Crystal & Space group & System & Method & Result & observed \\
\hline
delta-titanium nitride & - & - & optB88-vdW & N(E) within ~0.2 eV of E$_F$ 0.432 states/eV per atom; mean magnitude of the group velocity on the Fermi surface 6.887 10⁵ m/s; shear modulus (VRH average) 186.3 GPa; isotropic Young's modulus in the Voigt–Reuss–Hill (VRH) scheme 457.5 GPa; C$_{11}$ 580.5 GPa; C$_{12}$ 129.6 GPa & shear modulus = 210 GPa (polycrystal, 298 K), Young's modulus = 440 GPa, C11 = 625 GPa (cubic), C12 = 165 GPa (cubic) \\
TaNbB$_2$ & P$\bar{6}$m2, #187 & - & r2SCAN meta-GGA & ρ 8.391 g/cc; average distance from each atom to its closest neighbor 2.224 Å; lattice parameter a 3.851 Å; c lattice constant 4.552 Å; average distance from the B site to its 5 nearest neighbors 2.245 Å & - \\
ZnTe & F-43m & - & DFT (PBEsol) & CBM effective mass 0.08 m₀ & electron mass = 0.12 m_e (average weighted mass) \\
delta-tungsten mononitride & - & - & MACE-MPA-0 (machine-learned potential) & volume per atom 9.8 Å^3/atom & volume = 10.23 Å³/atom (diffraction) \\
TaNbC & P3m1 & - & BLYP+SOC & volume per atom 14.6 Å^3/atom & - \\
Ti2AlN & P63/mmc & -1% biaxial strain in the (0001) plane & DFT (PBEsol) & basal-plane ρ$_e$-ph at room temperature 15.61 uOhm cm; e-ph resistivity at room temperature (I ∥ c) 21.60 uOhm cm; electron-phonon interaction constant lambda 0.242; electron mean free path (EMFP) at room temperature 9.186 nm & unstrained Ti2AlN (MAX phase, P63/mmc): resistivity = 25 μΩ cm (300 K, residual resistivity ratio 8.5); unstrained Ti2AlN (P63/mmc): resistivity = 39 μΩ cm (295 K) \\
CaSn$_2$Sb$_2$ & P$\bar{3}$m1, #164 & constrained to the CaZn$_2$Sb$_2$ lattice & DFT (PBEsol) & N(E) within ~0.2 eV of E$_F$ 0.486 states/eV per atom; unscreened plasma energy averaged over polarisation directions 4.578 eV; Drude ħω_p (ab-plane component) 4.129 eV; unscreened plasma frequency along c 5.364 eV; mean ρ$_0$ × λ over crystal directions 16.73 10⁻¹⁶ Ω m²; (ρλ)_ab 19.77 10⁻¹⁶ Ω m² & - \\
hcp hafnium & P6$_3$/mmc, #194 & strained +1.5% in shear between [0001] and [11$\bar{2}$0] & PBE+SOC & computed bandgap 0.00 eV & unstrained Hf (P63/mmc): band gap = 0 eV (a metal, no gap) \\